DFT results

* MgZn3O4 (Cm, No. 8), Cm configuration: DFT-LDA volume 11.4 Å³/atom
* Co2NiSn2S2 (C2/m, No. 12), uniaxially strained by +2% along [001]: DFT (PBEsol) volume 15.3 Å³/atom
* Al5GaSb6 (P31m, No. 157): DFT (PBEsol) volume 29.2 Å³/atom
* NiZnPBr (R3m, No. 160): rev-vdW-DF2 volume 17.0 Å³/atom
* rocksalt HgS: DFT (PBE) volume 21.7 Å³/atom [experiment: HgS (F-43m): volume 25.05 Å³/atom (diffraction)]
* Zr2V3N5 (R-3m, No. 166): DFT (PBE) volume 10.1 Å³/atom
* Ni3Sn4 (C2/m), +0.8% biaxial strain in the (010) plane: PET-OMAD-S (machine-learned potential) volume 17.6 Å³/atom [experiment: unstrained Ni3Sn4 (C2/m): volume 17.86 Å³/atom (diffraction)]
* HfV2C2Si (P3m1, No. 156), under biaxial strain of -1.2% in the (0001) plane: PET-OMat-S (machine-learned potential) volume 11.9 Å³/atom
* GeSi3O8 (C2/m): PET-OMat-S (machine-learned potential) volume 8.4 Å³/atom
* Sn8S2Se3Te3 (Pmm2, No. 25): SevenNet-l3i5 (machine-learned potential) volume 29.4 Å³/atom
* PbTiS3 (Pm-3m, No. 221), at 3 GPa: DFT (PBEsol) volume 20.1 Å³/atom
* NiFe (C2/m, No. 12), uniaxially strained by -1.6% along [001]: PET-OMat-S (machine-learned potential) volume 11.2 Å³/atom [experiment: unstrained NiFe (P4/mmm): volume 11.49 Å³/atom (diffraction)]
* MoTiS4 (Cmmm, No. 65): GFN1-xTB (tight binding) volume 19.0 Å³/atom
* bcc Cs: DFT (PBEsol) volume 108.3 Å³/atom [experiment: volume 111.66 Å³/atom (78 K, diffraction)]
* Ag4PdCuSn2 (Pm), -1.5% biaxial strain in the (001) plane: PET-OMat-S (machine-learned potential) volume 17.9 Å³/atom
* PtPdAuIn (Pmm2), -0.5% biaxial strain in the (001) plane: DFT (PBE) volume 17.2 Å³/atom
* Ti4C3N (R-3m): DFT (PBEsol) volume 9.7 Å³/atom
* TiW (Cmmm, No. 65): EAM (force field) volume 16.8 Å³/atom
* MnZn (Pm-3m), -1% biaxial strain in the (110) plane: r2SCAN meta-GGA (remark: doubtful) volume 14.2 Å³/atom [experiment: unstrained MnZn (Pm-3m): volume 14.47 Å³/atom (diffraction)]
* AgGaSSe (I2_12_12_1, No. 24): DFT (PBEsol) volume 22.7 Å³/atom
* TaW2Mo (C2/c, No. 15): EAM (force field) volume 16.3 Å³/atom
* Tb3Ni2Tl2P4 (P-3m1, No. 164): DFT (PBE) volume 21.8 Å³/atom
* BAlN2 (P3m1): rSCAN volume 8.2 Å³/atom
* Y4InN5 (R-3m): PET-OMat-S (machine-learned potential) volume 14.4 Å³/atom